First-principles data

Task: estimate the revPBE+D3 result for A15 AuNb3.
Answer: longitudinal speed of sound 5.15 km/s, transverse speed of sound 2.55 km/s and Debye temperature 323 K
In experiments on it, the Debye temperature is 280 K (A15, calorimetric).

Task: estimate the AM05 result for titanium silicocarbide MAX phase.
Answer: longitudinal speed of sound 9.30 km/s, transverse speed of sound 5.72 km/s and Debye temperature 827 K
In experiments on it, the longitudinal speed of sound is 9000 m/s, the transverse speed of sound is 5.57 km/s (312 MAX phase) and the Debye temperature is 804 K (polycrystal, from elastic constants).